Simulation summary

[r2SCAN meta-GGA] K2MgH4 [I4/mmm]: mean atomic volume = 15.5 Å³ per atom [experimental value: volume = 15.82 Å³/atom (diffraction)]
[DFT (PBE)] orthorhombic NaOH [P2_12_12_1, orthorhombic]: mean atomic volume = 11.8 Å³ per atom [experimental value: NaOH (P21/m): volume = 10.98 Å³/atom (diffraction)]
[r2SCAN meta-GGA] Mn3Os3SiAs2 [P-62m]: mean atomic volume = 14.5 Å³ per atom
[vdW-DF3-opt2] rhombohedral DyKS2 [R-3m, rhombohedral]: mean atomic volume = 25.2 Å³ per atom [experimental value: volume = 25.68 Å³/atom (294 K, diffraction)]